Simulation summary

With HSE06@PBE, we obtain for InGaAlN3 [P3m1] (+0.75% biaxial strain in the (11-20) plane) a calculated smallest direct gap of 2.646 eV.
Calculations on a sheet of MoSeTe (+0.5% biaxial strain in its plane) with HSE06 yield a calculated smallest direct gap of 1.753 eV.
With HSE06@PBE, we obtain for GaAl₂BP₄ [Pm] (biaxial ε∥ = -1%, (001) plane) a calculated smallest direct gap of 1.681 eV.
Calculations on BPS₄ [I222] (biaxial ε∥ = +1.2%, (001) plane) with GLLB-SC yield a calculated smallest direct gap of 3.845 eV. As measured, unstrained BPS4 (alloy, Ibam) has a band gap of 3.3 eV (UV-vis-NIR spectroscopy).
Calculations on ZnSn₂GeO₄ [Cm] (+2.4% biaxial (100) strain at constant perpendicular cell length) with HSE06@PBE yield a calculated smallest direct gap of 2.515 eV.
Calculations on In2Ga3AlN6 [P3m1] with PBE0@PBE yield a calculated smallest direct gap of 2.474 eV.
With PBE, we obtain for AlB₃N₄ [P-4m2] (+3% biaxial (110) strain at constant perpendicular cell length) a calculated smallest direct gap of 3.456 eV.
Calculations on CsPbI₃ [Pm-3m] (under 2 GPa) with r2SCAN+rVV10 yield a calculated smallest direct gap of 1.387 eV.